Calculated properties

Within r2SCAN+rVV10 shifted to the HSE06 gap, C<sub>12</sub>H<sub>18</sub>ClNO<sub>2</sub> in No. 4 is found to have a refractive index in the long-wavelength limit of 1.66, a high-frequency dielectric constant of 2.74, a 589 nm refractive index of 1.68, a birefringence in the long-wavelength limit of 0.131, a 589 nm birefringence of 0.145 and an Abbe value of 35. Within DFT-HSE06, LaFrS<sub>2</sub> in No. 194 is found to have a calculated VBM–CBM gap of 3.32 eV. Within DFT-r2SCAN, Ga<sub>2</sub>Rh<sub>2</sub>Y in No. 129 is found to have a partial DOS of Y 4d states at E<sub>F</sub> per eV and Y atom of 0.59, a partial DOS of Rh 4d states at E<sub>F</sub> per eV and Rh atom of 0.36, a partial DOS of Ga 4s states at E<sub>F</sub> per eV and Ga atom of 0.044 and a partial DOS of Ga 4p states at E<sub>F</sub> per eV and Ga atom of 0.38. Within r2SCAN + spin-orbit coupling, TiPtO<sub>4</sub> in No. 109 is found to have an energy separation of the spin-split valence bands of 14 meV and a conduction-band spin splitting of 2 meV. Within DFT-r2SCAN, Sn<sub>2</sub>AuRh<sub>2</sub> in No. 127 is found to have an atomic volume of 17.6 A^3/atom. AuBaSi in No. 198 was studied in DFT-r2SCAN, where its atomic volume equals 26.5 A^3/atom. lukkulaisvaaraite (Pd<sub>14</sub>Ag<sub>2</sub>Te<sub>9</sub>) was studied in DFT-r2SCAN, where its atomic volume equals 19.5 A^3/atom. Measurements on it find a volume of 18.98 Å³/atom (diffraction). Within r2SCAN+rVV10, Ce<sub>3</sub>Na<sub>5</sub>Te<sub>8</sub> in No. 166 is found to have an atomic volume of 32.3 A^3/atom. Ni<sub>8</sub>ZrMg<sub>3</sub> in No. 160 was studied in DFT-r2SCAN, where its elastic stiffness constant C<sub>11</sub> equals 255 GPa, its elastic stiffness constant C<sub>12</sub> equals 103 GPa, its elastic stiffness constant C<sub>13</sub> equals 95.0 GPa, its elastic stiffness constant C<sub>33</sub> equals 263 GPa, its elastic stiffness constant C<sub>44</sub> equals 66.2 GPa and its elastic stiffness constant C<sub>14</sub> equals -12.6 GPa. MnMg<sub>2</sub>BiO<sub>6</sub> in No. 146 was studied in r2SCAN+U, where its Mn quadrupolar coupling constant C<sub>Q</sub> (absolute value) equals 2.47 MHz and its highest pure quadrupole resonance frequency of manganese equals 0.742 MHz. manganese selenide in No. 129 was studied in DFT-HSE06, where its calculated VBM–CBM gap equals 2.58 eV. Experimentally, MnSe (NaCl type, Fm-3m) has a band gap of 2.5 eV. Within DFT-r2SCAN, Co<sub>2</sub>Ti<sub>4</sub>Ge<sub>5</sub> in No. 72 is found to have a magnetic moment per atom of 0.12 μ_B/atom. Within DFT-r2SCAN, Ag2ScSn3Se6 in C2/m is found to have an atomic volume of 24.3 A^3/atom. Within DFT-r2SCAN, InAuS in No. 14 is found to have an elastic stiffness constant C<sub>11</sub> of 189 GPa, an elastic stiffness constant C<sub>12</sub> of 83.9 GPa, an elastic stiffness constant C<sub>13</sub> of 30.3 GPa, an elastic stiffness constant C<sub>22</sub> of 157 GPa, an elastic stiffness constant C<sub>23</sub> of 39.8 GPa and an elastic stiffness constant C<sub>33</sub> of 38.2 GPa. The 119Sn Mössbauer spectrum of YNi4ZnSn2 in R-3m was studied in DFT-r2SCAN, where its tin isomer shift referenced to SnO<sub>2</sub> or CaSnO<sub>3</sub> equals 1.49 mm/s, its Sn quadrupole splitting equals -0.82 mm/s, its electric field gradient (EFG) V<sub>zz</sub> at tin nuclei equals 9.87 ×10²¹ V/m² and its EFG asymmetry parameter η at the Sn site equals 0.00. WCu<sub>3</sub>Se<sub>4</sub> in No. 215 was studied in DFT-r2SCAN, where its reflectivity at 450 nm equals 38 %, its reflectivity at 550 nm equals 31 %, its reflectivity at 633 nm equals 32 % and its reflectivity at 650 nm equals 31 %. Within r2SCAN+rVV10, C<sub>12</sub>H<sub>12</sub>Br<sub>2</sub>CdN<sub>2</sub> in No. 15 is found to have a heat of formation of -0.15 eV atom⁻¹. Within DFT-r2SCAN, Ir<sub>4</sub>MgY<sub>2</sub>Ge<sub>3</sub> in No. 115 is found to have an atomic volume of 18.0 A^3/atom. Zn<sub>3</sub>Ni in No. 139 was studied in DFT-r2SCAN, where its Ni 3d orbital occupancy per atom equals 9.1, its E<sub>F</sub>-referenced center of mass of the occupied Ni 3d partial DOS equals -1.87 eV, its Zn 3d orbital occupancy per atom equals 10 and its E<sub>F</sub>-referenced center of mass of the occupied Zn 3d partial DOS equals -7.87 eV. (O2)BiF6 in P-1 was studied in r2SCAN+rVV10 shifted to the HSE06 gap, where its refractive index in the long-wavelength limit equals 1.74, its high-frequency dielectric constant equals 3.03, its 589 nm refractive index equals 1.83, its birefringence in the long-wavelength limit equals 0.326, its 589 nm birefringence equals 0.438 and its Abbe value equals 9.5. Within DFT-r2SCAN, In<sub>3</sub>Pt<sub>2</sub>NiMg<sub>3</sub> in No. 189 is found to have a partial DOS of Ni 3d states at E<sub>F</sub> per eV and Ni atom of 0.35, a partial DOS of Pt 5d states at E<sub>F</sub> per eV and Pt atom of 0.16, a partial DOS of In 5s states at E<sub>F</sub> per eV and In atom of 0.079 and a partial DOS of In 5p states at E<sub>F</sub> per eV and In atom of 0.41. Within r2SCAN+rVV10, EuBaI<sub>2</sub>F<sub>2</sub> in No. 99 is found to have a spacing between the uppermost valence band and the next one of like spin of 0.00 eV. Within r2SCAN+rVV10 shifted to the HSE06 gap, C<sub>12</sub>H<sub>12</sub>Eu<sub>2</sub>O<sub>16</sub> in No. 2 is found to have a refractive index in the long-wavelength limit of 1.69, a high-frequency dielectric constant of 2.84, a 589 nm refractive index of 1.74, a birefringence in the long-wavelength limit of 0.192, a 589 nm birefringence of 0.236 and an Abbe value of 10. Within DFT-r2SCAN, AuMg<sub>4</sub>Ge in No. 123 is found to have an Au 5d orbital occupancy per atom of 9.8, an E<sub>F</sub>-referenced center of mass of the occupied Au 5d partial DOS of -5.10 eV, a Ge 4s orbital occupancy per atom of 1.8, an E<sub>F</sub>-referenced center of mass of the occupied Ge 4s partial DOS of -8.43 eV, a Ge 4p orbital occupancy per atom of 4.5 and an E<sub>F</sub>-referenced center of mass of the occupied Ge 4p partial DOS of -2.24 eV. Within r2SCAN+rVV10, SnLa<sub>5</sub>Se<sub>4</sub> in No. 87 is found to have an avg. Bader charge (La) of 1.55 e, an avg. Bader charge (Sn) of -1.80 e and an avg. Bader charge (Se) of -1.49 e. Within r2SCAN+rVV10, Au<sub>2</sub>PtF<sub>8</sub> in No. 2 is found to have an electron effective mass along [100] of 0.87 mₑ and a conduction-band effective mass 12° off the ac-plane normal of 18 mₑ. TaHfSe in No. 129 was studied in r2SCAN+rVV10, where its bulk modulus B<sub>0</sub> equals 79 GPa. Within DFT-r2SCAN, La8Ru2Rh3 in C2/m is found to have an avg. Bader charge (La) of 1.04 e, an avg. Bader charge (Ru) of -1.75 e and an avg. Bader charge (Rh) of -1.62 e. Within DFT-r2SCAN, Zr2MoRh in No. 225 is found to have a volume-normalised absorption cross-section of a small spherical particle in water over 400–700 nm of 10 μm²/μm³ and a volume-normalised absorption cross-section of a small spherical particle in water over 700–1350 nm of 3.9 μm²/μm³. Within r2SCAN+U+rVV10, WNaF<sub>6</sub> in No. 2 is found to have a density-of-states mass m<sub>d</sub>* for holes of 26 mₑ and a valence band effective density of states N<sub>v</sub> at room temperature of 3.3e+21 per cm³. BaRhAsO6 in P312 was studied in r2SCAN shifted to the HSE06 gap, where its refractive index in the long-wavelength limit equals 2.29, its high-frequency dielectric constant equals 5.23, its 589 nm refractive index equals 2.35, its birefringence in the long-wavelength limit equals 0.270, its 589 nm birefringence equals 1.090 and its photon energy at which the direct absorption coefficient reaches 1 μm⁻¹ equals 1.88 eV. Ru<sub>6</sub>Ti<sub>5</sub>Sc in No. 71 was studied in DFT-r2SCAN, where its average interband contribution to Im(ε) in the 800–2500 nm range equals 13.